Computed values

We ran MACE-MPA-0 (machine-learned potential) on AgBa₂Fe₂N₃ in Cc, No. 9 and found that its bulk modulus B0 is 58 GPa. When Ba₂Pt₂Pd₂As₃ in I4̄m2, No. 119 (on the lattice of Ba2Pt2Pd2P3) is calculated with r2SCAN meta-GGA, the bulk modulus B0 is 141 GPa. We ran PET-OMat-S (machine-learned potential) on Ti₆IrS₂ in P6̄2m, No. 189 and found that its bulk modulus B0 is 143 GPa. We ran PET-OMat-S (machine-learned potential) on Sr₂MgPb₃ in Cm, No. 8 and found that its bulk modulus B0 is 28 GPa. We ran SevenNet-l3i5 (machine-learned potential) on Ga3AlAsSb3 in R3m and found that its bulk modulus B0 is 38 GPa. We ran DFT (PBEsol) on Ti₇Ru in I4/mmm, No. 139 and found that its bulk modulus B0 is 133 GPa. When In₆P₃AsSb₂ in P3m1, No. 156 is calculated with PET-OMat-S (machine-learned potential), the bulk modulus B0 is 46 GPa. When MgTaOs₂ in P4/mmm, No. 123 is calculated with SevenNet-0 (machine-learned potential) (remark: doubtful: it relaxed to a cell whose proportions differ from the given one's by over 8%), the bulk modulus B0 is 176 GPa. When ZrIr7 in Fm-3m is calculated with r2SCAN meta-GGA, the bulk modulus B0 is 331 GPa. When Ta₂Co₅NiAl₄ in I4/mmm, No. 139 is calculated with PET-OMat-S (machine-learned potential), the bulk modulus B0 is 183 GPa. We ran r2SCAN meta-GGA on Ca2ZnGe in Fm-3m (on the lattice of Ca2ZnSn) and found that its bulk modulus B0 is 27 GPa. When In₅Al₂N₃As₄ in R3m, No. 160 is calculated with PET-OMAD-S (machine-learned potential), the bulk modulus B0 is 77 GPa. We ran DFT (PBEsol) on CrCu₂ in I4/mmm, No. 139 (remark: not the ground state; doubtful) and found that its bulk modulus B0 is 203 GPa. We ran r2SCAN+D3(BJ) on CBrN in R3m, No. 160 (on the lattice of CIN) and found that its bulk modulus B0 is 3 GPa. When MoP in P6₃/mmc, No. 194 is calculated with DFT (PBEsol), the bulk modulus B0 is 237 GPa. Measurements on MoP (WC-type hexagonal, P-6m2) find a bulk modulus of 213 GPa (powder, 300 K, high-pressure synchrotron XRD). We ran PET-OMat-S (machine-learned potential) on SrEu3Mg4 in P4/mmm and found that its bulk modulus B0 is 21 GPa. When LaTiO₃ in Imma, No. 74 is calculated with MACE-MPA-0 (machine-learned potential), the bulk modulus B0 is 179 GPa. We ran PET-OMat-S (machine-learned potential) on FeNiAu₂ in P4mm, No. 99 and found that its bulk modulus B0 is 145 GPa. When W₅As₄ in I4/m, No. 87 is calculated with PET-OMAD-S (machine-learned potential), the bulk modulus B0 is 176 GPa. We ran MACE-MPA-0+D3(BJ) (machine-learned potential) on CuSiAsS in R3m, No. 160 and found that its bulk modulus B0 is 86 GPa. When In₂AlAs₃ in Cm, No. 8 is calculated with SevenNet-0 (machine-learned potential), the bulk modulus B0 is 49 GPa. When Sc₄ZrLi₅ in P4/mmm, No. 123 is calculated with PET-OMAD-S (machine-learned potential), the bulk modulus B0 is 39 GPa. We ran r2SCAN meta-GGA on LaRhH₆ in R3̄m, No. 166 and found that its bulk modulus B0 is 70 GPa. When XeBr₄ in I4/m, No. 87 (at 4 GPa) is calculated with r2SCAN+D3(BJ), the bulk modulus B0 is 23 GPa. We ran rigid-ion Morse (force field) on Sr₃CaO₄ in Pm3̄m, No. 221 and found that its bulk modulus B0 is 83 GPa. We ran DFT (PBEsol) on Na₂LaInSe₄ in P2/m, No. 10 and found that its bulk modulus B0 is 38 GPa. When W2Ru5Co in Amm2 is calculated with DFT (PBEsol), the bulk modulus B0 is 334 GPa. We ran MACE-MPA-0 (machine-learned potential) on In₈As₇Sb in I4̄2m, No. 121 and found that its bulk modulus B0 is 49 GPa. We ran BEEF-vdW on PdSe₂ in Pa3̄, No. 205 and found that its bulk modulus B0 is 73 GPa. We ran BLYP on PbHg3S4 in P-43m and found that its bulk modulus B0 is 37 GPa. We ran r2SCAN meta-GGA on V₄PbC₂As in P6̄m2, No. 187 and found that its bulk modulus B0 is 166 GPa. When MgCdHg₂Te₄ in I4̄2m, No. 121 is calculated with r2SCAN meta-GGA, the bulk modulus B0 is 39 GPa.